DFT results

With DFT-r2SCAN, we obtain for a TlBiSe2(100) slab in Fd-3m an ionization energy of 4.7 eV. With DFT-r2SCAN, we obtain for a Be3MoN4(010) slab in Pmn2_1 an ionization energy of 6.2 eV. Calculations on a Sr2HfO4(111) slab in Pbam with DFT-r2SCAN yield an ionization energy of 4.2 eV. With DFT-r2SCAN, we obtain for a PtSnO4(110) slab in P2/c an ionization energy of 6.7 eV. With DFT-r2SCAN, we obtain for a CsNbO2F2(100) slab in Amm2 an ionization energy of 4.0 eV. In the lab, GeSe (orthorhombic (GeS-type, Pnma)) shows an ionisation energy of 5.47 eV (photoemission). Calculations on a GeSe(0001) slab in R-3m with r²SCAN+rVV10 yield an ionization energy of 4.5 eV. With DFT-r2SCAN, we obtain for the (331) surface of Ra2PbTiO6 in Fm-3m an ionization energy of 4.7 eV. Calculations on a Zn5(NO3)2(OH)8·2H2O(010) slab in C2/m with r²SCAN+rVV10 yield an ionization energy of 6.1 eV. With DFT-r2SCAN, we obtain for the (10-10) surface of Ca2SiO3(CN2) in P-62m an ionization energy of 5.0 eV. With r²SCAN+rVV10, we obtain for a HfS2(0001) slab in P6_3/mmc an ionization energy of 6.9 eV. Calculations on a Ni3MnO4(201) slab in Cmmm with r²SCAN+U yield an ionization energy of 4.3 eV. Calculations on a Ga3N2O2F11(011) slab in P2_1/c with r²SCAN+rVV10 yield an ionization energy of 8.6 eV. With r²SCAN+rVV10, we obtain for a K2Pt3SnS6(0001) slab in R-3m an ionization energy of 3.4 eV. Calculations on a LiNb3O8(001) slab in P2_1/c with DFT-r2SCAN yield an ionization energy of 8.8 eV. Calculations on a ZnGaTiN3(101) slab in P2_1 with DFT-r2SCAN yield an ionization energy of 6.0 eV. With r²SCAN+rVV10, we obtain for a SrSc2Se4(111) slab in P2/m an ionization energy of 5.3 eV.